Computed values

When Pt8GeSi7 (Cm) (+1% biaxial strain in the (010) plane) is calculated with LDA, the calculated energy gap is 0.00 eV.
When InAu₇O₄ (C2/m) is calculated with PW91, the calculated energy gap is 0.29 eV.
We ran AM05 on Zr₂HfO₆ (P3̄m1) and found that its calculated energy gap is 3.33 eV.
When Rb2GeSe3 (C2/m) (-2.4% uniaxial strain along [001]) is calculated with PBEsol, the calculated energy gap is 1.41 eV.
When Cs₂AlGaS₄ (C2) (+2.4% biaxial strain in the (001) plane, other dimensions held) is calculated with r2SCAN, the calculated energy gap is 3.68 eV.
When an isolated sheet of MoTe₄Br (+2% uniaxial strain in its plane, at right angles to a shortest lattice vector) is calculated with HSE06@PBE, the calculated energy gap is 1.51 eV.
When InAlPSb (R3m) (+2% biaxial strain in the (0001) plane) is calculated with HSE06, the calculated energy gap is 0.53 eV.
When thortveitite-type In₂Ge₂O₇ is calculated with GW (G0W0@PBE), the calculated energy gap is 3.66 eV. As measured, it has a band gap of 4.43 eV.
When CaHCl (P4/nmm) is calculated with HSE06@PBE, the calculated energy gap is 5.19 eV.
We ran rSCAN on ZrTiSi₂O₈ (P1) and found that its calculated energy gap is 4.56 eV.
We ran HSE06 on In₂AlAs₃ (C222) and found that its calculated energy gap is 1.18 eV.
When SiC (P3m1) (+2.25% shear strain between [0001] and [1-100]) is calculated with HSE06@PBE, the calculated energy gap is 2.55 eV. In experiments on unstrained SiC (6H, P63mc), the band gap is 3.02 eV.
When TiHfCN (R3m) is calculated with LDA, the calculated energy gap is 0.00 eV.
We ran PBE on Ga₁₂P₆As₃BiSb₂ (P1) (on the lattice of In12P6As3BiSb2) and found that its calculated energy gap is 0.00 eV.
When lautite (CuAsS) (-0.5% biaxial strain in the (010) plane) is calculated with LDA, the calculated energy gap is 0.00 eV.
When an isolated sheet of Ge₂NCl is calculated with PBE, the calculated energy gap is 0.65 eV.
When HfZrCl₈ (P2) is calculated with HSE06@PBE, the calculated energy gap is 5.24 eV.
We ran LDA on ZrNiSi₂ (Pmn2₁) (+1.6% biaxial strain in the (001) plane) and found that its calculated energy gap is 0.00 eV.
When InAuH₂O₄ (Pm) is calculated with PBE, the calculated energy gap is 0.00 eV.
When Ge4SSe3 (Pmm2) (at 6 GPa) is calculated with r2SCAN, the calculated energy gap is 0.00 eV. In experiments on GeS0.25Se0.75 (alloy, Pnma), the band gap is 1.27 eV (nanostructure, diffuse reflectance).
We ran r2SCAN on LiPd₂Cd (Fm3̄m) and found that its calculated energy gap is 0.00 eV.
We ran PBEsol on LiPS₃ (C2/m) (-1% uniaxial strain along [010]) and found that its calculated energy gap is 1.67 eV.
We ran HSE06@PBE on Ruddlesden-Popper Sr2SnO4 (I4/mmm) (-2.4% biaxial strain in the (100) plane) and found that its calculated energy gap is 4.87 eV. Experiment gives unstrained Sr2SnO4 (Cmce) an optical gap of 4.6 eV (roughly, at an unstated temperature, by optical absorption).
When ScNbMo2 (P2/m) is calculated with vdW-DF-cx, the calculated energy gap is 0.00 eV.